Calculations on Ca3Pb (space group No. 221) (+0.8% uniaxial strain along [001]) with PET-OMAD-S (machine-learned potential) yield an E_strained − E_unstrained of 0.278 meV/atom and a uniaxial stress (tension positive) of 0.360 GPa.
With GGA-PBE, we obtain for VWSi4 (space group No. 12) (+3% biaxial strain in the (001) plane) an a-axis length of 8.713 Å, a unit-cell edge length b of 3.291 Å, a c of 6.260 Å, a density of 6.950 g cm⁻³, a ⟨dNN⟩ of 2.594 Å and a shortest V nearest-neighbour distance of 2.583 Å.
With optB88-vdW, we obtain for Sn3GeSe4 (space group No. 6) (-1% biaxial strain in the (001) plane) a volume of 28 Å³/atom.
Calculations on LiCl (space group P63mc) (-2.4% biaxial strain in the (0001) plane) with GGA-PBE yield a minimum optical phonon frequency ω_min at the Γ point (imaginary modes negative) of 68.67 cm-1 and a mean clamped-ion dielectric constant of 2.476. As measured, unstrained LiCl (phase not stated) has an electronic permittivity of 2.78 (4 K).
Calculations on CdCoO2 (space group No. 65) with GGA-PBE yield a ΔHf of -0.6 eV/atom.
Calculations on TiWO5 (space group No. 25) with LDA (remark: doubtful: it includes the strain energy of another functional's geometry) yield a ΔHf of -2.8 eV/atom.
Calculations on a 2D sheet of Cu2MnBr6 with GGA-PBEsol yield a net spin moment of 0.3 μB/atom.
Calculations on α-MnTe (-3% biaxial strain in the (0001) plane, other dimensions held) with HSE yield a largest local magnetic moment (spin contribution) of 4.346 μB. Measurements on unstrained MnTe (NiAs type, P63/mmc) find an ordered moment of 5 μB (for Mn).
With LDA, we obtain for La2ScV (space group No. 25) a unit-cell edge length b of 4.996 Å, a c of 5.671 Å, a density of 6.387 g cm⁻³ and a ⟨dNN⟩ of 3.094 Å.
With LDA, we obtain for K3P (space group No. 194) a c33 of 44.68 GPa, a c44 of 7.05 GPa, a ν_VRH of 0.292, a polycrystalline longitudinal elastic wave velocity vl of 4.132 km/s, a shear sound speed (polycrystalline) of 2.239 km/s and a θD^el of 235.0 K.
Calculations on RhCo3 (space group No. 65) (+1.6% biaxial strain in the (010) plane, other dimensions held) with GGA-PBE yield a density of states within about 0.2 eV of the Fermi energy of 1.353 states/eV per atom, an electron spin polarization in an energy window around EF of -61.19 %, a largest local magnetic moment (spin contribution) of 1.869 μB and an average in-plane stress (tensile positive) of 6.792 GPa.
With rev-vdW-DF2, we obtain for MoO3 (space group No. 63) (-2.4% uniaxial strain along [001]) an E_strained − E_unstrained of 5.719 meV/atom and a uniaxial stress (tension positive) of -5.844 GPa.
With r²SCAN, we obtain for hexagonal Ni2In (space group No. 194) a density of states within about 0.2 eV of the Fermi energy of 0.635 states/eV per atom.
Calculations on Hf2Ti2CN3 (space group Pmm2) with GGA-PBE yield a ΔHf of -1.5 eV/atom.
With TPSS, we obtain for rhombohedral LaCoO3 (remark: doubtful: the gap is so narrow that the bands may be crossed or inverted) a computed min. direct gap of 0.233 eV. When it is measured, the band gap is 0.8 eV (perovskite, approximate value).
With SevenNet-l3i5 (machine-learned potential), we obtain for AuLuSSe (space group No. 160) a c44 of 1.65 GPa.
Calculations on RuPt3Ni4Si8 (space group No. 6) with GGA-PBE yield a ΔHf of -0.6 eV/atom.
Calculations on 33R-SiC with GFN1-xTB (tight binding) yield a volume of 11 Å³/atom. Measurements on SiC (P3m1) find a volume of 10.33 Å³/atom (diffraction).
With GGA-PBEsol, we obtain for anatase HfO2 (space group No. 141) (-0.5% biaxial strain in the (001) plane) an a-axis length of 3.953 Å, a c of 10.53 Å, a density of 8.497 g cm⁻³, a ⟨dNN⟩ of 2.042 Å, a shortest Hf nearest-neighbour distance of 2.042 Å and a distance from Hf to its farthest first-shell neighbor of 2.121 Å. In experiments on unstrained HfO2 (phase not stated), the density is 10.2 g/cm³.
Calculations on TaWCN (space group Cm) (+3% uniaxial strain along [010]) with GGA-PBEsol yield a volume of 11 Å³/atom.
Calculations on WS2 (space group No. 14) with GGA-PBEsol yield a shortest W–X distance (X any atom) of 2.326 Å.
With SCAN, we obtain for Pt3Al (space group No. 221) (+3% uniaxial strain along [110], other dimensions held) a density of states within about 0.2 eV of the Fermi energy of 0.572 states/eV per atom and a mean Fermi speed of 3.849 10⁵ m/s.
With GGA-PBEsol, we obtain for Li4Fe3CoO8 (space group R-3m) (-0.5% uniaxial strain along [0001]) a volume of 9 Å³/atom.
With LDA, we obtain for Mg2Al5 (space group No. 12) (on the lattice of In2Al5) a density of states within about 0.2 eV of the Fermi energy of 0.433 states/eV per atom.
With GGA-PBEsol, we obtain for Mg3Si2GeN6 (space group No. 157) an electron effective mass m* of 0.25 mₑ.
Calculations on BiF5 (space group No. 87) with PBE+D3(BJ) yield a computed min. direct gap of 2.202 eV.
Calculations on KH2PO3S (space group No. 8) with LDA yield a computed electronic band gap of 4.4 eV.
Calculations on Al2PAs (space group No. 8) with GGA-PBEsol yield a density of 3.065 g cm⁻³, a ⟨dNN⟩ of 2.392 Å, an a-axis length of 13.07 Å, a unit-cell edge length b of 3.944 Å, a c of 6.825 Å and a lattice parameter β (conventional cell) of 100.1 deg.
Calculations on Zr2HfCN2 (space group P3m1) (on the lattice of Ti2HfCN2) with GGA-PBEsol yield a ⟨dNN⟩ of 2.166 Å and an avg. NN distance at the Zr site (6 neighbors) of 2.178 Å.
Calculations on CuBiO2 (space group P4mm) (at 4 GPa) with GGA-PBE yield a density of states within about 0.2 eV of the Fermi energy of 0.189 states/eV per atom and a mean Fermi speed of 5.241 10⁵ m/s.
Calculations on Mo4SSe5Te2 (space group No. 156) (+0.8% biaxial strain in the (0001) plane) with PBE+D3(BJ) (remark: doubtful: the gap is so narrow that the bands may be inverted) yield a mh* (harmonic average over directions) of 0.900 mₑ.
Calculations on a 2D sheet of Mo3SnTe8 (+2.4% biaxial strain in its plane) with PBE+D3(BJ) (remark: doubtful) yield a vacuum work function of 4.6 eV.